When double perovskite AgTlCs2Br6 is calculated with r2SCAN+rVV10, the volume is 33.7 Å³ per atom.

In the lab, Pt2Nd (Fd-3m) shows a volume of 18.98 Å³/atom (diffraction). We ran revTPSS on C15 Pt2Nd and found that its volume is 19.0 Å³ per atom.

In experiments on Co2VGa (Fm-3m), the saturation moment per atom is 0.487 μB (at 4.2 or 5 K). We ran PBE0 on Co2VGa in Fm-3m and found that its magnetic moment is 0.50 μB per atom.

When Na3Li(SO4)2·6H2O in R3c, #161 is calculated with BEEF-vdW, the isotropic shear modulus is 14.7 GPa, the isotropic Young's modulus is 37.7 GPa, the isotropic Poisson's ratio is 0.285, the elastic constant C11 is 49.8 GPa, the elastic constant C12 is 20.1 GPa and the elastic constant C13 is 17.2 GPa.

Experimentally, K (Im-3m) has a C44 of 1.88 GPa (single crystal). We ran revPBE on K in Im-3m and found that its elastic constant C33 is 3.6 GPa, its elastic constant C44 is 2.5 GPa and its elastic constant C66 is 2.5 GPa.

We ran PBE on CrF3 (chromic fluoride) in R-3c, #167 and found that its volume is 12.6 Å³ per atom.

In experiments on Ni3S4 (Fd-3m), a = 9.46 Å (cubic). When spinel trinickel tetrasulfide is calculated with r2SCAN0, the lattice constant a is 9.689 Å.

We ran PBE+D3 on NiYSb in F-43m, #216 and found that its formation energy is -0.95 eV per atom.

When NiO (Fm-3m) is measured, the longitudinal speed of sound is 6.6 km/s (293 K), the transverse speed of sound is 3.65 km/s (298 K) and the Debye temperature is 579 K (298 K, from elastic constants, sound velocities). When rock-salt nickelous oxide is calculated with BLYP, the longitudinal speed of sound is 6.50 km/s, the transverse speed of sound is 3.38 km/s and the Debye temperature is 529 K.

Experiment gives InTi2C (P63/mmc) a = 3.13, c = 14.06 Å (MAX phase). We ran BEEF-vdW on InTi2C MAX phase and found that its lattice constant a is 3.147 Å and its lattice constant c is 14.225 Å.

Experimentally, SrLiBO3 (P21/c) has an optical gap of 5.81 eV (powder, sol-gel phosphor host, Gd-doped samples studied, diffuse reflectance). We ran HSE06 on SrLiBO3 in P2_1/c, #14 (on the r2SCAN structure) and found that its calculated band gap is 6.23 eV.

When CuFeO2 (R-3m) is measured, the highest zone-centre phonon is 692 cm⁻¹ (delafossite 3R rhombohedral, single crystal, 300 K, polarized micro-Raman). We ran B3LYP on 3R-copper(I) ferrite (remark: without LO-TO splitting) and found that its highest zone-center phonon is 672 cm⁻¹.

As measured, CdMoTeO6 (P-421m) has a volume of 14.05 Å³/atom (diffraction). We ran LDA on CdMoTeO6 in P-421m and found that its volume is 13.2 Å³ per atom.

Experiment gives Rh2La (Fd-3m) a = 7.64 Å (experimental value quoted from earlier work). When cubic Laves phase Rh2La is calculated with vdW-DF2, the lattice constant a is 7.944 Å.

In the lab, ZrO2 (P21/c) shows a band gap of 5.5 eV. We ran HSE06+D3 on monoclinic zirconium(IV) oxide in P2_1/c, #14 and found that its calculated band gap is 5.33 eV.

Experiment gives MnB2 (P6/mmm) a formation enthalpy of -94.1 kJ/mol (hexagonal, 298.15 K). When AlB2-type manganese diboride is calculated with revPBE, the formation energy is -0.31 eV per atom.